DFT results

tetragonal FePt2Rh (I-4m2, No. 119) by HISS → calculated bandgap 0.0 eV
tetragonal Fe2IrAl3 (P4/mmm, No. 123) by LAK → calculated bandgap 0.0 eV
rhombohedral Cd3ZnS2Te2 (R3m, No. 160), +1% biaxial strain in (0001), no Poisson relaxation by HISS+SOC → calculated bandgap 1.0 eV
orthorhombic TaNb2Si6 (I2_12_12_1, No. 24), I212121 configuration, 67% heteroatomic pairs by HSE → calculated bandgap 0.0 eV
monoclinic HfSnPt2S8 (P2/m, No. 10) by HSE06@PBE → calculated bandgap 1.5 eV
monoclinic C2H6Mg (P2_1/c, No. 14) by DFT-LDA → calculated bandgap 3.6 eV
monoclinic TiSb3P (Pm, No. 6), +3% strain applied along the [010] axis by HSE → calculated bandgap 0.0 eV
orthorhombic gallium(III) telluride (Imm2, No. 44) by vdW-DF-C09 (remark: doubtful: the gap is so narrow that the bands may be crossed or inverted) → calculated bandgap 0.1 eV [measured: Ga2Te3 (F-43m): band gap 1.3 eV]
AlMo5 (Cmmm) by vdW-DF-cx → calculated bandgap 0.0 eV
monoclinic RuIrAg3Al5 (Cm, No. 8) by r2SCAN+SOC → calculated bandgap 0.0 eV
tetragonal FeTl2 (I4_1/amd, No. 141) by HSE → calculated bandgap 0.0 eV
TiMn2Pt (P4/mmm), spins up-up-down-down by r²SCAN → calculated bandgap 0.0 eV
orthorhombic C2HgN2O2 (Cmce, No. 64), at a pressure of 1.5 GPa by GLLB-SC → calculated bandgap 6.0 eV [measured: C2HgN2O2 (Cmce) at ambient pressure: optical gap 4.4 eV (optical measurement)]
Lu6AsS4 (Cmcm) by HSE → calculated bandgap 0.0 eV
SrCa5Pt3Li3 (Cm), at 2 GPa by DFT-LDA → calculated bandgap 0.0 eV
tetragonal Hf4Ru3Zn (P4/mmm, No. 123), at a pressure of 6 GPa by GGA-PBEsol → calculated bandgap 0.0 eV